Simulation summary

CuGaOS [P21/c] by hybrid DFT (HSE06) => computed smallest direct gap 1.34 eV, computed band gap with SOC 1.33 eV
AlN [F-43m] by hybrid DFT (HSE06) => computed smallest direct gap 5.55 eV [lab value: AlN (F-43m): smallest direct gap 5.93 eV (film, spectroscopic ellipsometry)]
ilmenite-type CdGeO3 by hybrid DFT (HSE06) => computed smallest direct gap 3.52 eV, computed band gap with SOC 3.36 eV
monoclinic SmNbO4 by hybrid DFT (HSE06) (remark: 4f levels left out) => computed smallest direct gap 5.41 eV, computed band gap with SOC 5.30 eV [lab value: band gap 4.95 eV (monoclinic fergusonite, powder, UV-vis diffuse reflectance)]
Pb2PtO6 [P42/mnm] by hybrid DFT (HSE06) => computed smallest direct gap 1.08 eV
Ca4Sb2Te [I-42d] by hybrid DFT (HSE06) => computed smallest direct gap 2.10 eV, computed band gap with SOC 1.68 eV
Sr4SnN4 (strontium tin nitride) [P-1] by hybrid DFT (HSE06) => computed smallest direct gap 1.74 eV, computed band gap with SOC 1.65 eV
Ba4Sb2O9 [P63/m] by hybrid DFT (HSE06) => computed smallest direct gap 4.99 eV, computed band gap with SOC 4.90 eV
InAsSe3 [Cmc21] by hybrid DFT (HSE06) => computed smallest direct gap 1.63 eV, computed band gap with SOC 1.05 eV
Ba9Y2Si6O24 [R-3] by hybrid DFT (HSE06) => computed smallest direct gap 6.47 eV
Sn4Se3S [Pm] by hybrid DFT (HSE06) => computed smallest direct gap 1.49 eV, computed band gap with SOC 1.09 eV, crystallographic density D_x 5.67 g/cm³, ΔE vs. competing phases 4 meV atom⁻¹ [lab value: Sn4Se3S (alloy, Pnma): band gap 0.99 eV (77 K), band gap 0.94 eV (300 K)]
SrBiO3 (strontium bismuth oxide) [P21/c] by hybrid DFT (HSE06) => computed smallest direct gap 2.02 eV, computed band gap with SOC 1.08 eV
AgMgGaSe3 [Cm] by hybrid DFT (HSE06) => computed smallest direct gap 1.36 eV, computed band gap with SOC 1.29 eV
K2SiP2 [Ibam] by hybrid DFT (HSE06) => computed smallest direct gap 2.56 eV, crystallographic density D_x 2.05 g/cm³, ΔE vs. competing phases -113 meV atom⁻¹
Cd4ZnTe5 [R3m] by r²SCAN+rVV10 => computed smallest direct gap 1.15 eV [lab value: Cd0.8Zn0.2Te (alloy, F-43m): optical gap 1.57 eV (300 K, transmission cut-on energy, optical transmission)]
Gd3CuO6 [P-1] by hybrid DFT (HSE06) => computed smallest direct gap 2.53 eV